Calculated properties

With r2SCAN+rVV10, we obtain for SnCaSe₂ (space group P4/mmm) a formation energy per atom of -1.38 eV atom⁻¹.
With DFT (r2SCAN), we obtain for Ba3NiIr2O9 (space group P63/mmc) a highest magnetic moment on any atom of 1.73 μ_B, a J_s of 0.34 T, an abs(P(E_F)) of 100 % and a magnetic energy difference ΔE = E_other − E_FM (lowest-energy other order) of 17 meV per magnetic atom.
Calculations on S in an interstitial position in Ti₃Sc₄O₁₂ (space group P1̄) with the study of a defect in HSE06 (with r2SCAN's lattice and size correction) yield a HSE06 donor charge transition level below the conduction band minimum of 1.65 eV, an E_A − E_VBM of the defect (HSE06) of 3.32 eV and a deepest defect level from the nearest band edge (HSE06) of 1.65 eV.
Calculations on a (1 1 1) slab of BiSnLa (space group Cmcm) with r2SCAN+rVV10 yield a work function of 3.79 eV.
With DFT (r2SCAN), we obtain for the (100) surface of La6Ga11TaO28 (space group C2) a surface energy per unit area of 1.43 J/m².
Calculations on AlRhTa (space group Pnma) with DFT (r2SCAN) yield a bulk modulus B_0 of 178 GPa.
With DFT (r2SCAN), we obtain for AgBa (space group Pnma) an average volume per atom of 36.1 A^3/atom. In the lab, it shows a volume of 35.86 Å³/atom (diffraction).
With DFT (r2SCAN), we obtain for the (100) surface of BaZr2O5 (space group Pnma) a surface energy per unit area of 0.85 J/m².
Calculations on ordered CaZr₀.₅Ti₀.₅O₃ (space group P2₁/m) with DFT (r2SCAN) yield a bulk modulus B_0 of 174 GPa.
With DFT (r2SCAN), we obtain for Ba3Cu4As4 (space group Immm) a net magnetic moment μ of 0.00 μB per atom.
With r2SCAN+rVV10, we obtain for a (2 1 1) slab of TaZr₂Ge₂ (space group P4/mbm) a surface energy per unit area of 2.20 J/m².
With DFT (r2SCAN), we obtain for Ag₈Cu₈Hg₈Ge₇MoS₃₂ (space group I4̄) a formation energy per atom of -0.33 eV atom⁻¹.
Calculations on Lu3SbO7 (space group Cmcm) with r2SCAN+rVV10 yield a shear elastic modulus of 104 GPa and a modulus of elasticity of 263 GPa.
With DFT (r2SCAN), we obtain for a (022̄1) slab of Al₃ZnZr₂ (space group R3̄m) a surface energy per unit area of 1.84 J/m².
With DFT (r2SCAN), we obtain for a (2 1 1) slab of GaPt (space group P4/mmm) (remark: perhaps lowered by a distortion) a surface energy per unit area of 0.53 J/m².
Calculations on K2S5 (space group P212121) with hybrid DFT (HSE06) yield a calculated band gap E_g of 2.67 eV.
Calculations on the (121) surface of SrCeO3 (space group Pnma) with DFT (r2SCAN) yield an ionization potential of 5.51 eV.
With DFT (r2SCAN), we obtain for OsLuTm (space group Pnma) (remark: 4f moments left out) a net magnetic moment μ of 0.00 μB per atom.
With DFT (r2SCAN), we obtain for the (011) surface of PdAu (space group Pmma) a surface energy per unit area of 1.28 J/m².
With r2SCANh, we obtain for Ga₂₄AgB₇N₃₂ (space group P1) a formation energy per atom of -0.54 eV atom⁻¹.
With DFT (r2SCAN), we obtain for a (0 0 1) slab of ScGe (space group Pnma) a work function of 3.66 eV.
Calculations on the (100) surface of Zr4TiSiSb2 (space group I4/mcm) with DFT-PBEsol yield a surface energy per unit area of 1.63 J/m².
With r2SCANh, we obtain for WTa₇Ba₈O₁₆N₈ (space group P4mm) a density of 8.57 g cm⁻³ and a ΔE vs. competing phases of 54 meV atom⁻¹.
With DFT (r2SCAN), we obtain for Os₂Ge (space group Pnma) a formation energy per atom of 0.33 eV atom⁻¹.
With DFT (r2SCAN), we obtain for Mg2Pd2Si (space group Immm) an average vacancy-set energy of 1.26 eV.
Calculations on Ga₃LiAs₂Te₂ (space group P4̄m2) with r2SCAN+rVV10 yield a bulk modulus B_0 of 48 GPa.
Calculations on AlOsNb₆ (space group Pm3̄) with DFT (r2SCAN) yield a shear elastic modulus of 89 GPa and a modulus of elasticity of 233 GPa.
Calculations on C5A3 (Al₆Ca₅O₁₄) with hybrid DFT (HSE06) yield a calculated minimum direct band gap of 6.00 eV.
With r2SCANh, we obtain for Mg24Al15SbN32 (space group P1) an average volume per atom of 10.9 A^3/atom.
With DFT-PBEsol, we obtain for RuGe₂ (space group C2/m) a bulk modulus B_0 of 162 GPa.
Calculations on the (101) surface of TiIn (space group P4/mmm) with the study of a molecule's splitting in DFT (r2SCAN, on a path from the gas that only a learned potential relaxed) (remark: on (101)) yield an energy barrier for dissociating gaseous H₂O on the surface (r²SCAN) of 0.00 eV.
With DFT (r2SCAN), we obtain for a (1 0 1) slab of Zn₂PdBa₃ (space group Pnma) a work function of 2.28 eV.